{"compound": "K2CdSiSe4", "space_group": "I-42m", "method": "DFT-r2SCAN", "atomic volume [A^3/atom]": 32.2}
{"compound": "InPt2Zn", "space_group": "Cmcm, orthorhombic", "method": "HISS", "atomic volume [A^3/atom]": 15.9}
{"compound": "ordered In0.2Al0.8Sb", "space_group": "Cm, monoclinic", "method": "DFT-PBEsol", "atomic volume [A^3/atom]": 30.2}
{"compound": "Mg2PN3", "space_group": "Cmc2_1, orthorhombic", "system": "+1% uniaxial deformation along [001]", "method": "DFT-PBEsol", "atomic volume [A^3/atom]": 10.9, "measured": "unstrained Mg2PN3 (Cmc21): volume 10.87 Å³/atom (diffraction)"}
{"compound": "IrPtAl2", "space_group": "P4/mmm", "method": "DFT-r2SCAN", "atomic volume [A^3/atom]": 13.9}
{"compound": "MgHgTe2", "space_group": "Pmn21", "system": "at 2 GPa", "method": "DFT-r2SCAN", "atomic volume [A^3/atom]": 33.0}
{"compound": "CdMg3TeS3", "space_group": "R3m, rhombohedral", "system": "+0.5% uniaxial deformation along [11-20]", "method": "DFT (LDA)", "atomic volume [A^3/atom]": 25.2}
{"compound": "Hf3SiO8", "space_group": "I-42m, tetragonal", "method": "DFT-r2SCAN", "atomic volume [A^3/atom]": 10.6}